Simulation summary

When InTeI (No. 12) is calculated with r²SCAN+D3(BJ), the calculated largest E_g near the Fermi energy is 1.421 eV and the calculated energy gap between occupied and unoccupied states is 1.421 eV.

We ran HSE06 on a neutral antimony antisite on the arsenic site (site 1 of 4) in Al7As4Sb3 (No. 8) (28-atom supercell) and found that its calculated largest E_g near the Fermi energy is 1.424 eV and its calculated energy gap between occupied and unoccupied states is 1.424 eV. In experiments on Al7As4Sb3 (alloy, F-43m), the band gap is 1.64 eV (film, photocurrent spectrum).

When a bromine-on-sulfur substitution (site 4 of 4) in Pb2SnS2Se (No. 6) (1-in-8 replacement) is calculated with HSE06, the calculated largest E_g near the Fermi energy is 0.219 eV and the calculated energy gap between occupied and unoccupied states is 0.000 eV.

We ran HSE06 on an aluminum-on-magnesium substitution (site 3 of 3) in Mg5ZnO6 (No. 146) (1-in-20 replacement) and found that its calculated largest E_g near the Fermi energy is 4.312 eV and its calculated energy gap between occupied and unoccupied states is 0.000 eV.